DFT results

ZrIrSn (P-62m) by DFT (r2SCAN) => mean atomic volume 19.3 Å³ per atom [observed: volume 18.88 Å³/atom (diffraction)]
TlAg2AuTe2 (C2/m) by r2SCAN+rVV10 => mean atomic volume 26.4 Å³ per atom
YHTe (P-6m2, no. 187) by r2SCAN+rVV10 => density 6.22 g cm⁻³, E_compound − E_competing phases -107 meV atom⁻¹, cohesion energy 4.43 eV per atom
YBiF6 (Pmn21) by DFT (r2SCAN) => mean atomic volume 13.2 Å³ per atom
K2CuRhCl6 (C2/m, no. 12), element: Cu, temperature: 600, vacancies: 0 by PET-MAD corrected by rev-vdW-DF2, by classical dynamics (remark: an upper limit) => base-10 logarithm of the tracer self-diffusion coefficient of copper at 600 K with no defects introduced (value or upper bound) -7.98 log₁₀ of cm²/s, log10 partial ionic conductivity of copper at 600 K with no defects introduced (DFT-corrected force-field MD, value or upper bound) -3.90 S/cm
Cu: the Cu(111) surface with 2 C and 2 O added, and 1 Cu removed, structure f4531d by DFT (r2SCAN) => energy relative to the starting structure -0.41 eV
H–Si–Si–CCH dimers at −0.5% strain by r2SCAN ΔSCF with a full core hole => Si 2p core-level shift of the left atom 0.24 eV, Si 2p CLS (right atom) 0.52 eV
WS2 with 30% MoS2, doped with 10^19.5 cm⁻³ Nb, grown at 900 °C with anion share 1 and 10^−4 bar of hydrogen, annealed at 550 °C by HSE06 defect energies with mass action (remark: hydrogen from H2 or its compound with the anion, whichever gives it the lower chemical potential; in holes, at the solubility limit) => log10 of the doping limit in cm⁻³ 19.92
AcRu2C2 (Fddd, no. 70) by DFT (r2SCAN) => net spin moment 0.00 μB per atom
Y2IrAu2 (I4/mmm, no. 139) by r2SCAN+rVV10 => density 12.57 g cm⁻³, E_compound − E_competing phases 59 meV atom⁻¹, cohesion energy 5.63 eV per atom, N(E_F) 0.39 per eV per atom
VWSi4 (P6_422, no. 181) by DFT (r2SCAN) => net spin moment 0.00 μB per atom
ThCr2Si2-type PrCo2Si2, (001) slab by learned potential, on a structure that it relaxed and DFT didn't => MLIP adsorption energy of C (MLIP-relaxed structure, no DFT relaxation) 2.21 eV, CH3 adsorption energy E_ads by machine-learned force field (MLFF-optimised geometry, not re-optimised with DFT) 0.07 eV, MLIP-predicted ΔE_C* − ΔE_CH3* on a structure relaxed with the MLIP only 2.13 eV
LiRhF4 (P2_1/c, no. 14) by hybrid DFT (HSE06) => net spin moment 0.00 μB per atom
ZrHg (P4/mmm, no. 123), (110) slab by DFT (PBE) => WF 3.92 eV
KYNi4Ge4 (P4/mmm, no. 123) by DFT (r2SCAN) => density 6.27 g cm⁻³, E_compound − E_competing phases 82 meV atom⁻¹, cohesion energy 4.33 eV per atom, N(E_F) 0.64 per eV per atom
LaRhGe (P4/nmm, no. 129) by r2SCAN+rVV10 => mean atomic volume 21.6 Å³ per atom
BaTh2Au3Si3 (P-6m2) by DFT (PBE) => mean atomic volume 24.0 Å³ per atom
LaRh3Ge (P4mm), (111) surface by learned potential, on a structure that it relaxed and DFT didn't => carbon adatom adsorption energy E_ad predicted by an ML potential on its own relaxed structure 1.34 eV
antiperovskite YPd3B, (111) slab by r2SCAN+rVV10 => specific surface energy 1.55 J/m2
NaLuTe2 (Fd-3m) by DFT (r2SCAN) => net spin moment 0.00 μB per atom
Os(0001) surface under +2% strain at 25 °C and 100 Pa by our DFT code (PBE) (remark: counted from water less hydrogen) => energy of O* -0.21 eV
threefold F in HfO2, 3 nm on 1.6 nm of SiO2 with a dipole of −0.2 V by VASP (PBEsol, Makov-Payne) => E_bind 0.000 eV, log₁₀ of the threshold voltage shift ΔV_th in mV -0.318, decimal logarithm of the gate current per unit area in amperes per square centimetre -4.73, base-10 logarithm of the telegraph noise in µV 2.25
Ca3Pd15Sb2 (P4/mmm, no. 123) by DFT (r2SCAN) => formation enthalpy -0.48 eV per atom
half-Heusler yttrium palladium bismuthide, (100) slab by r2SCAN+rVV10 => WF 3.58 eV